DFT results

Compound & Space group & Case & Functional & Remark & Result & experimental value \\
\hline
tetragonal Ni$_{2}$AuZn & P4/mmm & V$_{Au}^{0}$ center, supercell of 32 atoms & PBEsol & - & near-Fermi-level density of states (DOS, window half-width ≈ 0.4 eV) 1.092 states/eV per atom; spin polarization P close to the Fermi level -24.00 %; total magnetic moment per cell 3.641 Bohr magnetons; largest on-site spin moment 0.237 Bohr magnetons & - \\
Y2IrNi & Amm2 & (010) surface, 3.9 Å film & PET-OMat-S (machine-learned potential) & - & surface formation energy 1.09 J m-2 & - \\
rhombohedral VTa$_{2}$NbC$_{4}$ & R3m & - & r2SCAN+SOC & - & near-Fermi-level density of states (DOS, window half-width ≈ 0.2 eV) 0.381 states/eV per atom & - \\
tetragonal ordered BeGe$_{0.5}$Si$_{0.5}$P$_{2}$ & I$\bar{4}$ & - & SCAN0 & - & volume 16.8 Å3/atom & - \\
beta′-LiNiPO$_{4}$ & - & Sb$_{P}$ center, sublattice concentration 1/6 & mBEEF & - & total magnetic moment per cell 12 Bohr magnetons; largest on-site spin moment 1.721 Bohr magnetons & - \\
Mg3Ni5O8 & R-3m & Al substituting for Ni (site 1 of 3), 1 in 10 & PBEsol & not the ground state; doubtful: the cells may be in different spin or electronic states, so their differences needn't come from the stated change & near-Fermi-level density of states (DOS, window half-width ≈ 0.4 eV) 0.248 states/eV per atom; spin polarization P close to the Fermi level -80.52 %; total magnetic moment per cell 17 Bohr magnetons & - \\
YPd$_{2}$Sb & - & film, in (11$\bar{2}$0) orientation,, ≈11-Å-thick layer with the outermost Pd substituted by Ag, indices in the ordered crystal's lattice basis & r²SCAN & - & work function φ 4.32 eV & - \\
tetragonal Rb$_{2}$N$_{3}$I & P4/mbm & (100) slab, 12.4 Å thick & PET-OMAD-S (machine-learned potential) & - & surface formation energy 0.15 J m-2 & - \\
triclinic ordered BTe$_{0.75}$Se$_{0.25}$S & P1 & - & r²SCAN & doubtful: it includes the strain energy of another functional's geometry & ΔH$_{f}$ -0.17 eV/atom & - \\
rhombohedral Ba$_{2}$PtPdGa$_{6}$ & R$\bar{3}$m & V$_{Pt}^{0}$ center, 40-atom supercell, elemental reference states & r2SCAN+SOC & doubtful: it includes the strain energy of another functional's geometry & ΔE$_{f}$ 2.67 eV & - \\
orthorhombic HfIrGe & Pnma & (100) slab, 12.9 Å thick & r2SCAN+D3(BJ)+SOC & - & calculated electronic band gap 0.00 eV & bulk HfIrGe (Pnma): band gap 0 eV (a metal, no gap) \\
α-quartz GeO$_{2}$ & P3$_{1}$21 & (10$\bar{1}$1) slab, 13.8 Å thick & HSE06 & - & VBM depth below vacuum 8.68 eV & - \\
monoclinic GaAl$_{5}$As$_{5}$Sb & Pm & V$_{As}^{0}$ center (site 4 of 5), 48-atom supercell, elemental reference states & PBEsol & - & ΔE$_{f}$ 3.95 eV & - \\
rhombohedral AlNbC$_{2}$ & R$\bar{3}$m & (10$\bar{1}$0) slab, 9.0 Å thick & HISS & - & calculated electronic band gap 0.00 eV & - \\
Ga2Al2P3As & Pm & neutral As vacancy, 32-atom cell & r2SCAN+D4 & - & total magnetic moment per cell 1 Bohr magnetons; largest on-site spin moment 0.168 Bohr magnetons & - \\
tetragonal CaMg$_{2}$Cu$_{2}$ & I4/mmm & Ca$_{Cu}^{0}$ center, supercell of 25 atoms & PBEsol & - & near-Fermi-level density of states (DOS, window half-width ≈ 0.4 eV) 0.521 states/eV per atom & - \\
triclinic ordered OsAl$_{0.5}$In$_{0.5}$O$_{4}$ & P$\bar{1}$ & - & MACE-MPA-0 (machine-learned potential) & - & bulk modulus B 187 GPa & - \\
AgF$_{2}$ & - & film, in (010) orientation,, thickness ≈ 11 Å, I substituted for the outermost F & optB88-vdW & - & near-Fermi-level density of states (DOS, window half-width ≈ 0.2 eV) 0.629 states/eV per atom & - \\
rhombohedral ZnSe & R3m & (11$\bar{2}$0) slab, 8.0 Å thick & PBEsol & - & VBM depth below vacuum 5.77 eV & ZnSe (phase not stated): ionisation energy 6.82 eV (photothreshold) \\
Y3ZrAs4 & Cmmm & Sb substituting for As (next to 4 Y and 2 Zr), 1 in 16 & PBEsol & - & substitution energy 1.05 eV & - \\
triclinic ScPS$_{4}$ & P$\bar{1}$ & - & rev-vdW-DF2 & - & ΔH$_{f}$ -1.06 eV/atom & - \\
orthorhombic AlB$_{2}$P$_{3}$ & Pmm2 & - & evGW0@PBEsol & - & calculated widest gap in the density of states around E$_{F}$ 1.099 eV; calculated occupied-unoccupied gap 1.099 eV & - \\
HgI2 & - & sheet & HSE06 & - & VBM depth below vacuum 7.08 eV & - \\
tetragonal Ti$_{2}$TaSn & P4$_{2}$/mmc & Ti$_{Ta}^{0}$ center, supercell of 32 atoms & r²SCAN & - & mean radial shift ⟨Δr⟩ of the defect's first neighbours (negative if inward) 0.010 Å; maximum change in position of a host atom 0.041 Å & - \\
orthorhombic Nb$_{3}$AlC & Cmcm & V$_{C}^{0}$ center, supercell of 30 atoms & r²SCAN & - & near-Fermi-level density of states (DOS, window half-width ≈ 0.4 eV) 0.473 states/eV per atom & - \\
CaY4Rh5 & P4/mmm & (101) surface, 10.0 Å film & LDA & - & near-Fermi-level density of states (DOS, window half-width ≈ 0.2 eV) 0.590 states/eV per atom & - \\
monoclinic BaPt$_{3}$ & C2/m & - & r²SCAN & - & lattice parameter a 9.731 Å; b-axis lattice constant 5.618 Å; c-axis lattice parameter 9.501 Å & - \\
monoclinic K$_{2}$Zn$_{3}$O$_{4}$ & C2/c & N$_{O}$ center (site 1 of 2), sublattice concentration 1/16 & DD-PBE0 & doubtful & calculated widest gap in the density of states around E$_{F}$ 3.087 eV & - \\
rhombohedral RuIr$_{3}$ & R$\bar{3}$m & - & PBEsol & - & calculated electronic band gap 0.00 eV & - \\
Ca2AgAl7 & P4mm & neutral Ca-on-Al antisite (site 1 of 5), 40-atom cell & r²SCAN & - & mean radial shift ⟨Δr⟩ of the defect's first neighbours (negative if inward) 0.180 Å; maximum change in position of a host atom 0.465 Å & - \\
tetragonal YSeF & P4/nmm & V$_{Se}^{0}$ center, 24-atom supercell, elemental reference states & PBEsol & - & ΔE$_{f}$ 3.93 eV & - \\
rhombohedral PdNiF$_{6}$ & R$\bar{3}$ & Cu$_{Ni}$ center, sublattice concentration 1/4 & SCAN+rVV10 & - & total magnetic moment per cell 7 Bohr magnetons; largest on-site spin moment 1.704 Bohr magnetons & - \\